Computed values

WTe2 (P-6m2), -1.5% biaxial strain in the (0001) plane / HSE03 / calculated energy gap 1.2 eV; vs experiment: WTe2 (1T' monolayer, Pmn21): band gap 0.06 eV (monolayer, film, doped, ARPES)
ordered Hf₀.₅Ti₀.₅GeO₄ (Imm2, No. 44), biaxial ε∥ = +0.75%, (001) plane / HSE06 / calculated energy gap 3.4 eV
C₁₂H₆Se₆ (C2/c, No. 15), under 8 GPa pressure / rVV10 / calculated energy gap 0.2 eV
Zr2NiBiP (P63/mmc) / PBEsol / calculated energy gap 0.0 eV
HgI (I4/mmm), at 2 GPa / evGW@r²SCAN / calculated energy gap 2.4 eV; vs experiment: HgI (I4/mmm): band gap 2.37 eV (at 300 K, by optical absorption, on a single crystal)
WTiS₂Se₂ (P-6m2, No. 187), (0001) biaxial strain, ε∥ = +2.4%, ε⊥ = 0 / r²SCAN+D3(BJ) / calculated energy gap 0.0 eV
In2GaBAs4 (I-42m) / HSE06 / calculated energy gap 0.7 eV
Fe₃Sn (P6₃/mmc, No. 194), biaxial ε∥ = +0.5%, (10-10) plane / HSEsol / calculated energy gap 0.0 eV